Simulation summary

WC-type MoN (P6̄m2, hexagonal); GGA-PBEsol; electronic density of states near the Fermi level (within about 0.2 eV) 0.532 states/eV per atom; mean magnitude of the group velocity on the Fermi surface 6.421 10⁵ m/s; VRH shear modulus G 186.2 GPa; VRH Young's modulus 479.9 GPa; elastic tensor component C11 650.8 GPa; elastic tensor component C12 192.4 GPa [experimental value: MoN (P63mc): shear modulus 190 GPa (ultrasonic sound velocities)]
SrAg2Se2 (I4/mmm); HSE06; calculated lowest direct bandgap 1.335 eV; total energy with respect to the P3̄m1 structure 93.68 meV atom⁻¹
CaAuGaAl2 (I4mm); LDA; electronic density of states near the Fermi level (within about 0.2 eV) 0.328 states/eV per atom
wolframite InTaO4 (P2/c), +0.5% biaxial strain in the (001) plane; GGA-PBEsol; wavenumber of the lowest-lying optical phonon at the Brillouin zone centre (negative if imaginary) 104.3 cm⁻¹
Ta2AlCo5 (C222); PBEsol+DMFT; largest screened d-shell local moment in the paramagnetic phase 0.536 Bohr magnetons; largest instantaneous d-shell moment m_inst 1.523 Bohr magnetons; quasi-particle mass in units of the bare band mass 1.609
Rb₂AuCl (Fm3̄m, cubic); HSEsol; Hill-averaged Poisson ratio 0.280; isotropic aggregate VP 2.316 km/s; vt (polycrystal) 1.280 km/s; ΘD (elastic) 133.4 K
MgBi₂F₈ (C2/m, monoclinic); GGA-PBEsol; wavenumber of the lowest-lying optical phonon at the Brillouin zone centre (negative if imaginary) 79.39 cm⁻¹
RbZnSb (P6̄m2, hexagonal); PET-MAD-S 1.6 (machine-learned potential); atomic volume 33.4 Å3/atom
HfW₂SiC₄ (P3m1, trigonal); HSE06; atomic volume 12.9 Å3/atom
CoWP2 (P63/mmc); r2SCAN+rVV10; electronic density of states near the Fermi level (within about 0.2 eV) 0.455 states/eV per atom
AgSn₂Te₃ (Immm, orthorhombic), +3% uniaxial strain along [010]; HSE06; atomic volume 29.5 Å3/atom
HgZn4Te3S2 (P1); GGA-PBEsol; frequency of the highest optical mode at Γ in the computed cell 297.1 cm⁻¹; enthalpy of mixing ΔH_mix from the I4̄ end members HgZn₄S₅ and HgZn₄Te₅ 25.26 meV atom⁻¹; reciprocal of the direction-averaged inverse hole effective mass 0.211 m_0
InNbO₄ (Pnc2, orthorhombic), -1.2% biaxial strain in the (001) plane; r²SCAN; wavenumber of the lowest-lying optical phonon at the Brillouin zone centre (negative if imaginary) 129.3 cm⁻¹; average high-frequency dielectric constant 4.785; n_avg (long-wavelength limit, mean over directions) 2.187
CsBr₂ (C2/m, monoclinic); GGA-PBEsol (remark: without LO-TO splitting); highest-frequency Γ mode without LO–TO splitting 222 cm⁻¹
InGaAl₃N₅ (Imm2, orthorhombic); r²SCAN (remark: doubtful); reciprocal of the direction-averaged inverse hole effective mass 0.622 m_0
MoPAs (Cmc21), -1.5% biaxial strain in the (001) plane; BEEF-vdW; atomic volume 15.8 Å3/atom
WOI₄ (I4/m, tetragonal); HSE12+SOC (remark: doubtful: so small a gap may close between the k-points); calculated E_gap 0.03 eV
Ti₃Cu (I4/mmm, tetragonal); OFR2; formation enthalpy 0.03 eV per atom
Cu₂GeTe₃ (Imm2, orthorhombic); PET-MAD-S 1.6 (machine-learned potential); wavenumber of the lowest-lying optical phonon at the Brillouin zone centre (negative if imaginary) 52.30 cm⁻¹
W8AlC3 (P422); MACE-MPA-0 (machine-learned potential); formation enthalpy 0.32 eV per atom
Mg2HgZnTe4 (Pmm2), +1.6% biaxial strain in the (100) plane; GGA-PBEsol (remark: doubtful); average high-frequency dielectric constant 8.257; n_avg (long-wavelength limit, mean over directions) 2.873
Lu₂AsO₂ (I4/mmm, tetragonal); GGA-PBEsol; electronic density of states near the Fermi level (within about 0.2 eV) 0.144 states/eV per atom; VRH shear modulus G 32.48 GPa; VRH Young's modulus 86.59 GPa; elastic tensor component C11 164.1 GPa; elastic tensor component C12 83.60 GPa; elastic tensor component C13 34.76 GPa
Mg2NiCu3 (R-3m); EAM (force field); atomic volume 15.1 Å3/atom
Ca₃PBr₃ (Pm3̄m, cubic); PET-OMAD-S (machine-learned potential); VRH shear modulus G 26.74 GPa; VRH Young's modulus 65.82 GPa; elastic tensor component C11 95.49 GPa; elastic tensor component C12 13.33 GPa; elastic tensor component C44 19.93 GPa; Hill-averaged Poisson ratio 0.231